When Ti<sub>2</sub>Nb<sub>3</sub>N<sub>5</sub> (C2/m, #12) (+2% uniaxial strain along [100]) is calculated with PET-MAD-S 1.6 (machine-learned potential), the volume per atom is 10.3 Å³/atom. We ran PET-OMat-S (machine-learned potential) on InBr<sub>3</sub> (P6<sub>3</sub>/m, #176) (remark: doubtful: it relaxed to a cell whose proportions differ from the given one's by over 8%) and found that its volume per atom is 48.3 Å³/atom. In experiments on InBr3 (C2/m), the volume is 30.33 Å³/atom (diffraction). We ran GFN1-xTB (tight binding) on tsumoite (BiTe) (+2.4% biaxial strain in the (0001) plane) and found that its volume per atom is 31.3 Å³/atom. Measurements on unstrained BiTe (P-3m1) find a volume of 33.89 Å³/atom (diffraction). We ran CHGNet 0.3.0+D3(BJ) (machine-learned potential) on TiO2 (P42/nmc) and found that its volume per atom is 10.0 Å³/atom. Experiment gives TiO2 (P42/mnm) a volume of 10.40 Å³/atom (diffraction). We ran PET-OMat-S (machine-learned potential) on TiPtSi2 (Pmmm) (-2.4% uniaxial strain along [010]) and found that its volume per atom is 14.4 Å³/atom. When SiGe (Pm, #6) (-3% uniaxial strain along [001]) is calculated with DFT-PBEsol, the volume per atom is 21.1 Å³/atom. We ran DFT-PBE on WTiO4 (Cmmm) and found that its volume per atom is 11.1 Å³/atom. When ZrW2HfSi4 (Pmm2) (at 4 GPa) is calculated with DFT (LDA), the volume per atom is 15.4 Å³/atom. We ran SevenNet-0 (machine-learned potential) on BaCaF<sub>2</sub>Cl<sub>2</sub> (P4mm, #99) and found that its volume per atom is 20.8 Å³/atom. When NiHg<sub>4</sub> (Im-3m, #229) (at 4.5 GPa) is calculated with PET-OMat-S (machine-learned potential), the volume per atom is 22.1 Å³/atom. When PdNiZn<sub>2</sub> (Pmmm, #47) is calculated with DFT (r2SCAN), the volume per atom is 12.8 Å³/atom. We ran PW91 on PdCo<sub>3</sub> (P4/mmm, #123) and found that its volume per atom is 12.1 Å³/atom. When SnGe (Imm2, #44) is calculated with optB88-vdW, the volume per atom is 30.7 Å³/atom. When γ′-Co<sub>4</sub>N (no spin) is calculated with DFT-PBEsol, the volume per atom is 9.6 Å³/atom. When Na2Be2O3 (P21/c) is calculated with CHGNet 0.3.0 (machine-learned potential), the volume per atom is 9.2 Å³/atom. When Cd4SeTe3 (Cm) is calculated with Stillinger-Weber (force field), the volume per atom is 32.3 Å³/atom. When TiGe (F-43m, #216) is calculated with MS2, the volume per atom is 24.6 Å³/atom. We ran DFT (r2SCAN) on HfZr<sub>2</sub>AlN<sub>4</sub> (Pmm2, #25) and found that its volume per atom is 11.1 Å³/atom. When Te (P3<sub>1</sub>21, #152) is calculated with r²SCAN+rVV10, the volume per atom is 34.4 Å³/atom. In the lab, Te (P3121) shows a volume of 34.00 Å³/atom (diffraction). When W<sub>2</sub>MoSnS<sub>8</sub> (P-6m2, #187) is calculated with rev-vdW-DF2, the volume per atom is 19.0 Å³/atom. We ran DFT (r2SCAN) on FeF<sub>3</sub> (Pm-3m, #221) and found that its volume per atom is 14.4 Å³/atom. Measurements on FeF3 (R-3c) find a volume of 12.98 Å³/atom (diffraction). When K2Te (Fm-3m) is calculated with WC, the volume per atom is 44.3 Å³/atom. In experiments on it, the volume is 45.15 Å³/atom (diffraction). We ran r²SCAN+rVV10 on Sr2HfRuO6 (P4/mmm) and found that its volume per atom is 12.9 Å³/atom. When NaCl-type NaI (+1.2% biaxial strain in the (001) plane) is calculated with DFT-PBEsol, the volume per atom is 33.3 Å³/atom. Experiment gives unstrained NaI (Fm-3m) a volume of 33.90 Å³/atom (diffraction).